{"formula": "Hf2 In2 N1", "sg": "R-3m, #166", "xc": "OFR2", "calculated Eg [eV]": 0.00}
{"formula": "Cd1 O5 Si1 Sn1", "sg": "C2/c, #15", "case": "[001] axis strained by -2.4%, remaining dimensions unchanged", "xc": "DFT-r2SCAN", "calculated Eg (direct) [eV]": 3.283}
{"formula": "Mg1 Si1 Te4 Tl2", "sg": "I-42m, #121", "case": "uniaxially strained by -3% along [100]", "xc": "DFT-HSE06", "lattice parameter c [angstrom]": 7.052, "density [g/cm3]": 6.314, "mean nearest-neighbour (NN) spacing [angstrom]": 2.810, "shortest Mg–neighbor distance in the first coordination shell [angstrom]": 2.818, "longest Mg bond length in the first coordination shell [angstrom]": 2.818, "⟨ε⊥⟩ [%]": 0.866}
{"formula": "ordered AlP0.8Sb0.2", "sg": "Imm2, #44", "xc": "GFN1-xTB (tight binding)", "remark": "without LO-TO splitting", "maximum zone-center phonon frequency (no LO-TO splitting) [cm^-1]": 431}
{"formula": "Ba1 Cu1 Sn3", "sg": "I4mm, #107", "xc": "r2SCAN+rVV10", "electronic DOS in a window of about ±0.2 eV centered on the Fermi energy [states/eV per atom]": 0.237}
{"formula": "SrCa3Te2S2", "sg": "Cmmm", "xc": "DFT-HSE06", "remark": "doubtful: it includes the strain energy of another functional's geometry", "excess enthalpy over a mechanical mixture of Cmmm SrCa3S4 and Cmmm SrCa3Te4 [meV atom⁻¹]": 101.0}
{"formula": "Mo2 N1 Zr1", "sg": "Cmmm, #65", "xc": "DFT-r2SCAN", "remark": "without LO-TO splitting", "maximum zone-center phonon frequency (no LO-TO splitting) [cm^-1]": 551}
{"formula": "Cd2YAsO6", "sg": "R3", "xc": "QSGW", "calculated Eg [eV]": 4.54}
{"formula": "Pd1 S4 Si1", "sg": "P-1, #2", "xc": "HSE06+D3(BJ)", "calculated Eg [eV]": 1.09}
{"formula": "Ag1 Ca1 Co1 H6", "sg": "F-43m, #216", "xc": "DFT-HSE06", "calculated Eg [eV]": 3.48}
{"formula": "sodium hexafluorohafnate(IV)", "sg": "P-31m, #162", "xc": "DFT-PBEsol", "electron effective mass [m₀]": 0.57}
{"formula": "Ga1 Sr1 Zn3", "sg": "I4mm, #107", "xc": "PET-OMat-S (machine-learned potential)", "enthalpy of formation [eV/atom]": -0.29}
{"formula": "Rh1 W1", "sg": "Pmma, #51", "xc": "WC", "enthalpy of formation [eV/atom]": -0.18}
{"formula": "Ir1 Sc1 Si3", "sg": "I4mm, #107", "xc": "DFT-r2SCAN", "enthalpy of formation [eV/atom]": -0.66}
{"formula": "CuPdP", "sg": "F-43m", "xc": "MACE-MPA-0 (machine-learned potential)", "wavenumber of the lowest-lying optical phonon at the Brillouin zone centre (negative if imaginary) [cm^-1]": 120.5}
{"formula": "Ga1 Pd1 Sn1", "sg": "F-43m, #216", "xc": "DFT-HSE06", "second-order elastic constant C44 [GPa]": 27.60, "Poisson's ratio (Voigt–Reuss–Hill average)": 0.377, "polycrystalline P-wave velocity [km/s]": 3.894, "transverse acoustic velocity vT in polycrystalline form [km/s]": 1.732, "Debye temperature from elastic wave velocities [K]": 214.3}
{"formula": "Bi2 Cu1 Ga3 Se2", "sg": "P-4m2, #115", "xc": "PET-OMat-S (machine-learned potential)", "B0 [GPa]": 43}
{"formula": "Ca1 Mn1 O8 Se2", "sg": "C2/m, #12", "xc": "r2SCAN0", "calculated Eg [eV]": 5.34}
{"formula": "Ge1 Hf2", "sg": "I4/mcm, #140", "case": "[100] axis strained by +4.5%, remaining dimensions unchanged", "xc": "PET-OMat-S (machine-learned potential)", "ΔE vs. the undeformed cell [meV atom⁻¹]": 26.55, "uniaxial tensile stress (negative in compression) [GPa]": 9.493}
{"formula": "C3 Ge1 Hf4", "sg": "Pm-3m, #221", "xc": "WC", "remark": "doubtful: it includes the strain energy of another functional's geometry", "excess enthalpy over a mechanical mixture of Fm-3m HfC and Fm-3m HfGe [meV atom⁻¹]": 393.6}
{"formula": "P6 Si1 Sn5", "sg": "Cm, #8", "xc": "r2SCAN+D3(BJ)", "average bond length from Si to its 4 closest atoms [angstrom]": 2.370, "average bond length from Sn to its 4 closest atoms [angstrom]": 2.596}
{"formula": "ordered SrS0.5Se0.5", "sg": "P4/mmm, #123", "xc": "DFT-r2SCAN", "volume [Å3/atom]": 29.3}
{"formula": "Pt1 Ti2 W1", "sg": "Fm-3m, #225", "xc": "DFT (LDA)", "remark": "doubtful", "electronic DOS in a window of about ±0.2 eV centered on the Fermi energy [states/eV per atom]": 0.327}
{"formula": "ordered TiPtAuIn0.5Al0.5", "sg": "P-4m2, #115", "case": "lattice fixed to that of Ti2Pt2Cu2InAl", "xc": "MACE-MPA-0 (machine-learned potential)", "remark": "without LO-TO splitting", "maximum zone-center phonon frequency (no LO-TO splitting) [cm^-1]": 314}
{"formula": "Ag1 Al1 Ta1", "sg": "Imma, #74", "xc": "EAM (force field)", "polycrystalline shear modulus in the Voigt-Reuss-Hill approximation [GPa]": 39.82, "Hill-averaged Young's modulus [GPa]": 108.5, "Poisson's ratio (Voigt–Reuss–Hill average)": 0.363, "polycrystalline P-wave velocity [km/s]": 4.292, "transverse acoustic velocity vT in polycrystalline form [km/s]": 1.990, "Debye temperature from elastic wave velocities [K]": 257.6}
{"formula": "Ba2 Ge1 Se4", "sg": "P21/m, #11", "xc": "DFT-r2SCAN", "enthalpy of formation [eV/atom]": -1.60}
{"formula": "Ba1 S4 W1", "sg": "I41/a, #88", "xc": "r2SCAN+D3(BJ)", "volume [Å3/atom]": 28.2}
{"formula": "In2B3As2Sb3", "sg": "Imm2", "xc": "DFT-HSE06", "volume [Å3/atom]": 21.8}
{"formula": "TiPdAu", "sg": "I4mm", "case": "-1.5% biaxial strain in the (110) plane", "xc": "DFT-r2SCAN", "wavenumber of the lowest-lying optical phonon at the Brillouin zone centre (negative if imaginary) [cm^-1]": 127.1}
{"formula": "lithium hydroselenide", "sg": "Cc, #9", "case": "[001] axis strained by +1.6%, remaining dimensions unchanged", "xc": "DFT-r2SCAN", "ΔE vs. the undeformed cell [meV atom⁻¹]": 0.466, "uniaxial tensile stress (negative in compression) [GPa]": 0.510}
{"formula": "Cd1 Hg1 Te3 Zn1", "sg": "P3m1, #156", "xc": "DFT-r2SCAN", "enthalpy of formation [eV/atom]": -0.42}
{"formula": "Ba2CaB2O6", "sg": "R-3m", "xc": "PET-OMAD-S (machine-learned potential)", "volume [Å3/atom]": 13.6, "measured": "Ba2CaB2O6 (C2/m): volume = 13.76 Å³/atom (diffraction)"}